DFT results

Q: What does phonons alone in r2SCAN, at 300 K give for tetragonal GaMg8 [I4/mmm]?
A: The electronic mean free path ℓ at T = 300 K from r²SCAN, with any spin–orbit coupling correction included is 19.8 nm and the phonon-limited electrical resistivity at 300 K (r2SCAN, including any spin-orbit correction) is 6.48 uOhm cm.

Task: estimate the phonons alone in r2SCAN, at 300 K result for orthorhombic Ge3SiTi2 [Pmma].
Answer: electronic mean free path ℓ at T = 300 K from r²SCAN, with any spin–orbit coupling correction included 11.8 nm and phonon-limited electrical resistivity at 300 K (r2SCAN, including any spin-orbit correction) 23.53 uOhm cm

Task: estimate the the Boltzmann equation for a metal (on r2SCAN's electron-phonon coupling, with PBEsol's spin-orbit correction) result for AuPb2Sn [I-42m].
Answer: electronic mean free path ℓ at T = 300 K from r²SCAN, with any spin–orbit coupling correction included 2.1 nm, ρph(300 K) 127.76 uOhm cm, r2SCAN square-wire resistivity ρ (w = 8 nm, T = 300 K, any SOC correction included) 82.3 uOhm cm, τ_Drude (300 K, r2SCAN, SOC-corrected where applicable) 3.2 fs, resistivity anisotropy ρ_max/ρ_min (r2SCAN, with any spin-orbit correction) 2.98 and r2SCAN electron-phonon resistivity at 300 K in the lowest-resistivity direction, including any SOC correction 71.14 uOhm cm

Q: What does phonons alone in r2SCAN, at 300 K give for hexagonal trititanium aluminide [P63/mmc]?
A: The electronic mean free path ℓ at T = 300 K from r²SCAN, with any spin–orbit coupling correction included is 6.0 nm and the phonon-limited electrical resistivity at 300 K (r2SCAN, including any spin-orbit correction) is 50.97 uOhm cm.

Task: estimate the phonons alone in r2SCAN, at 300 K result for rhombohedral Al3Mg2Zn [R-3m].
Answer: electronic mean free path ℓ at T = 300 K from r²SCAN, with any spin–orbit coupling correction included 9.4 nm and ρph(300 K) 8.66 uOhm cm

Task: estimate the phonons alone in r2SCAN, at 300 K result for RuB2 [Pmmn].
Answer: electronic mean free path ℓ at T = 300 K from r²SCAN, with any spin–orbit coupling correction included 8.9 nm and ρph(300 K) 28.36 uOhm cm
Experimentally, RuB2 (Pmmn) has a resistivity of 22.5 μΩ cm (orthorhombic layered, puckered boron honeycomb, 315 K, electrical transport).

Q: What does the Boltzmann equation for a metal (on r2SCAN's electron-phonon coupling, with PBEsol's spin-orbit correction) give for Ta3Mo [Immm]?
A: The electronic mean free path ℓ at T = 300 K from r²SCAN, with any spin–orbit coupling correction included is 5.6 nm, the ρph(300 K) is 15.69 uOhm cm, the r2SCAN square-wire resistivity ρ (w = 8 nm, T = 300 K, any SOC correction included) is 16.3 uOhm cm, the τ_Drude (300 K, r2SCAN, SOC-corrected where applicable) is 8.6 fs, the resistivity anisotropy ρ_max/ρ_min (r2SCAN, with any spin-orbit correction) is 2.56 and the r2SCAN electron-phonon resistivity at 300 K in the lowest-resistivity direction, including any SOC correction is 10.59 uOhm cm.

Q: What does the Boltzmann equation for a metal (on r2SCAN's electron-phonon coupling, with PBEsol's spin-orbit correction) give for ZrTa3C4 [I4/mmm]?
A: The electronic mean free path ℓ at T = 300 K from r²SCAN, with any spin–orbit coupling correction included is 4.1 nm, the ρph(300 K) is 22.39 uOhm cm, the r2SCAN square-wire resistivity ρ (w = 8 nm, T = 300 K, any SOC correction included) is 26.9 uOhm cm, the τ_Drude (300 K, r2SCAN, SOC-corrected where applicable) is 4.5 fs, the resistivity anisotropy ρ_max/ρ_min (r2SCAN, with any spin-orbit correction) is 1.12 and the r2SCAN electron-phonon resistivity at 300 K in the lowest-resistivity direction, including any SOC correction is 21.61 uOhm cm.

Task: estimate the phonons alone in r2SCAN, at 300 K result for Ti8CN7 [Fm-3m].
Answer: electronic mean free path ℓ at T = 300 K from r²SCAN, with any spin–orbit coupling correction included 4.3 nm and ρph(300 K) 20.89 uOhm cm

Task: estimate the phonons alone in r2SCAN, at 300 K result for orthorhombic Sr5Zn6 [Cmmm].
Answer: electronic mean free path ℓ at T = 300 K from r²SCAN, with any spin–orbit coupling correction included 4.7 nm and phonon-limited electrical resistivity at 300 K (r2SCAN, including any spin-orbit correction) 42.00 uOhm cm

Task: estimate the phonons alone in r2SCAN, at 300 K result for hexagonal DyZn5 [P6/mmm].
Answer: electronic mean free path ℓ at T = 300 K from r²SCAN, with any spin–orbit coupling correction included 8.7 nm and phonon-limited electrical resistivity at 300 K (r2SCAN, including any spin-orbit correction) 17.59 uOhm cm

Task: estimate the phonons alone in r2SCAN, at 300 K result for rhombohedral Al2C3Ti5 [R-3m].
Answer: electronic mean free path ℓ at T = 300 K from r²SCAN, with any spin–orbit coupling correction included 12.2 nm and phonon-limited electrical resistivity at 300 K (r2SCAN, including any spin-orbit correction) 15.58 uOhm cm

Task: estimate the phonons alone in r2SCAN, at 300 K result for hexagonal Cu4Si2Zr3 [P-62m].
Answer: electronic mean free path ℓ at T = 300 K from r²SCAN, with any spin–orbit coupling correction included 4.9 nm and ρph(300 K) 77.33 uOhm cm

Q: What does the Boltzmann equation for a metal (on r2SCAN's electron-phonon coupling, with PBEsol's spin-orbit correction) give for trigonal CTaV [P3m1]?
A: The electronic mean free path ℓ at T = 300 K from r²SCAN, with any spin–orbit coupling correction included is 11.1 nm, the phonon-limited electrical resistivity at 300 K (r2SCAN, including any spin-orbit correction) is 27.99 uOhm cm, the r2SCAN square-wire resistivity ρ (w = 8 nm, T = 300 K, any SOC correction included) is 52.8 uOhm cm, the Drude relaxation time at 300 K is 25.4 fs, the resistivity anisotropy ρ_max/ρ_min (r2SCAN, with any spin-orbit correction) is 1.25 and the r2SCAN electron-phonon resistivity at 300 K in the lowest-resistivity direction, including any SOC correction is 24.27 uOhm cm.

Task: estimate the the Boltzmann equation for a metal (on r2SCAN's electron-phonon coupling, with PBEsol's spin-orbit correction) result for Hf3Cu4Ge2 [P-62m].
Answer: electronic mean free path ℓ at T = 300 K from r²SCAN, with any spin–orbit coupling correction included 5.3 nm, phonon-limited electrical resistivity at 300 K (r2SCAN, including any spin-orbit correction) 63.31 uOhm cm, r2SCAN square-wire resistivity ρ (w = 8 nm, T = 300 K, any SOC correction included) 86.7 uOhm cm, τ_Drude (300 K, r2SCAN, SOC-corrected where applicable) 13.7 fs, resistivity anisotropy ρ_max/ρ_min 1.03 and phonon-limited electrical resistivity at 300 K in the lowest-resistivity direction 62.19 uOhm cm

Q: What does the Boltzmann equation for a metal (on r2SCAN's electron-phonon coupling, with PBEsol's spin-orbit correction) give for hexagonal CuPb3Zr5 [P63/mcm]?
A: The electronic mean free path ℓ at T = 300 K from r²SCAN, with any spin–orbit coupling correction included is 2.3 nm, the phonon-limited electrical resistivity at 300 K (r2SCAN, including any spin-orbit correction) is 95.52 uOhm cm, the r2SCAN square-wire resistivity ρ (w = 8 nm, T = 300 K, any SOC correction included) is 47.4 uOhm cm, the τ_Drude (300 K, r2SCAN, SOC-corrected where applicable) is 7.5 fs, the resistivity anisotropy ρ_max/ρ_min is 5.75 and the phonon-limited electrical resistivity at 300 K in the lowest-resistivity direction is 42.92 uOhm cm.

Task: estimate the phonons alone in r2SCAN, at 300 K result for tetragonal B2CErRh2 [I4/mmm].
Answer: electronic mean free path ℓ at T = 300 K from r²SCAN, with any spin–orbit coupling correction included 7.6 nm and ρph(300 K) 19.41 uOhm cm

Q: What does phonons alone in r2SCAN, at 300 K give for cubic N4Ti3Zr [Pm-3m]?
A: The electronic mean free path ℓ at T = 300 K from r²SCAN, with any spin–orbit coupling correction included is 2.9 nm and the phonon-limited electrical resistivity at 300 K (r2SCAN, including any spin-orbit correction) is 22.44 uOhm cm.

Q: What does phonons alone in r2SCAN, at 300 K give for orthorhombic BS3Y4 [Cmmm]?
A: The electronic mean free path ℓ at T = 300 K from r²SCAN, with any spin–orbit coupling correction included is 11.1 nm and the phonon-limited electrical resistivity at 300 K (r2SCAN, including any spin-orbit correction) is 23.52 uOhm cm.

Task: estimate the phonons alone in r2SCAN, at 300 K result for orthorhombic Mg5Si2Sr [Immm].
Answer: electronic mean free path ℓ at T = 300 K from r²SCAN, with any spin–orbit coupling correction included 8.9 nm and phonon-limited electrical resistivity at 300 K (r2SCAN, including any spin-orbit correction) 47.46 uOhm cm

Q: What does phonons alone in r2SCAN, at 300 K give for delta′-niobium(III) nitride?
A: The electronic mean free path ℓ at T = 300 K from r²SCAN, with any spin–orbit coupling correction included is 15.5 nm and the phonon-limited electrical resistivity at 300 K (r2SCAN, including any spin-orbit correction) is 17.89 uOhm cm.

Q: What does phonons alone in r2SCAN, at 300 K give for tetragonal AgBaO2 [P4/mmm]?
A: The electronic mean free path ℓ at T = 300 K from r²SCAN, with any spin–orbit coupling correction included is 10.7 nm and the phonon-limited electrical resistivity at 300 K (r2SCAN, including any spin-orbit correction) is 23.34 uOhm cm.

Task: estimate the the Boltzmann equation for a metal (on r2SCAN's electron-phonon coupling, with PBEsol's spin-orbit correction) result for Sr5Ni2Bi [I4/mcm].
Answer: electronic mean free path ℓ at T = 300 K from r²SCAN, with any spin–orbit coupling correction included 2.7 nm, phonon-limited electrical resistivity at 300 K (r2SCAN, including any spin-orbit correction) 181.14 uOhm cm, r2SCAN square-wire resistivity ρ (w = 8 nm, T = 300 K, any SOC correction included) 192.3 uOhm cm, Drude relaxation time at 300 K 9.9 fs, resistivity anisotropy ρ_max/ρ_min (r2SCAN, with any spin-orbit correction) 1.87 and r2SCAN electron-phonon resistivity at 300 K in the lowest-resistivity direction, including any SOC correction 153.02 uOhm cm

Q: What does the Boltzmann equation for a metal (on r2SCAN's electron-phonon coupling, with PBEsol's spin-orbit correction) give for tetragonal Sb3SiZr2 [P-4m2]?
A: The electronic mean free path ℓ at T = 300 K from r²SCAN, with any spin–orbit coupling correction included is 9.8 nm, the phonon-limited electrical resistivity at 300 K (r2SCAN, including any spin-orbit correction) is 32.61 uOhm cm, the r2SCAN square-wire resistivity ρ (w = 8 nm, T = 300 K, any SOC correction included) is 50.0 uOhm cm, the τ_Drude (300 K, r2SCAN, SOC-corrected where applicable) is 14.6 fs, the resistivity anisotropy ρ_max/ρ_min (r2SCAN, with any spin-orbit correction) is 5.81 and the r2SCAN electron-phonon resistivity at 300 K in the lowest-resistivity direction, including any SOC correction is 23.61 uOhm cm.